Crystal	Symmetry	System	Method	Remark	Valence band maximum below the vacuum level [eV]	measured
CuInTe$_{2}$	#31	(100) face, 11.0 Å film	DFT-LDA	-	4.79	-
Pb$_{3}$S$_{2}$Se	#11	(010) face, 8.4 Å film	GGA-PBEsol	-	4.60	-
MgHgSe2	I-42d	(110) surface, 8.5 Å film	HSE	-	6.38	-
SnSe	#11	two-dimensional crystal, 1 layer	EV93	doubtful: the cells may differ in a second way, such as a distortion that only some of them made, so their differences needn't come from the stated change	3.82	SnSe (orthorhombic (GeS-type, Pnma)): ionisation energy 4.92 eV ((100) face, XPS secondary cut-off)
Al2S2Se	C2/m	sheet, 2 layers	HISS	-	6.80	-
YNiO$_{3}$	#62	(100) face, 5.5 Å film	HSE	-	6.90	-
MgCdZn3Te5	Imm2	(100) surface, 6.6 Å film	MS0	-	5.35	-
ZnAlPS	-	(11$\bar{2}$0) slab, about 13 Å thick (on the ordered crystal's own axes)	GGA-PBEsol	-	5.84	-
BeZnGe$_{2}$As$_{4}$	#82	(100) face, 13.8 Å film	DFT-LDA	-	5.26	-
InSbGeTe4	R3m	sheet, 2 layers	rev-vdW-DF2	doubtful	4.68	-
InAl$_{2}$P$_{2}$Sb	#119	(100) face, 8.2 Å film	GGA-PBEsol	-	4.94	-
ordered CaSe$_{0.8}$Te$_{0.2}$	#87	(001) face, 9.0 Å film	PBEsol+D3	-	4.53	-
Bi$_{5}$Sb$_{7}$	#8	(010) face, 19.9 Å film	r²SCAN	-	4.55	-
Ga5NP3As	R3m	(11-20) surface, 5.6 Å film	r²SCAN	-	5.42	-
Sb6STe8	-	sheet	HLE17	doubtful	6.57	-
ordered WS$_{1.4}$Se$_{0.6}$	-	Sb substitutional on S (Sb$_{S}$) (site 3 of 7) in a sheet, 1 in 14	GGA-PBEsol	-	5.28	-